Simulation summary

compound; symmetry; measured; functional; result
Laves phase CsBi2; Fd-3m; a = 9.746 Å (C15); revPBE; cell length a 9.973 angstrom
cubic spinel CdCr2O4; -; a = 8.567 Å (spinel); r²SCAN+rVV10; cell length a 8.582 angstrom
K2Si2O5; Cc; volume 15.15 Å³/atom (150 K, diffraction); MS2; V/N 15.3 Å3/atom
low-BaSi2O5; -; a = 13.53, b = 7.69, c = 4.63 Å (diffraction, on the paper's own axes); r²SCAN+D3; "cell length a 13.512 angstrom; lattice parameter b 7.668 angstrom; lattice constant c 4.597 angstrom"
wolframite InNbO4; -; -; DFT (LDA); "aggregate shear modulus 68.2 GPa; polycrystalline elastic modulus E 182 GPa; Poisson coefficient ν in the isotropic approximation 0.337; elastic stiffness constant C11 268 GPa; elastic stiffness constant C12 163 GPa; elastic stiffness constant C13 158 GPa"
CaZnOS; P63mc; a = 3.755 Å (hexagonal); vdW-DF-cx; "cell length a 3.737 angstrom; lattice constant c 11.277 angstrom"
wittichenite BiCu3S3; -; formation enthalpy -210 kJ/mol (at 298 K, by electromotive force measurements); optB88-vdW; formation enthalpy -0.27 eV per atom
Ca3WO6; P2_1/c; band gap 3.6 eV (powder, diffuse reflectance); HSEsol; calculated bandgap energy 4.75 eV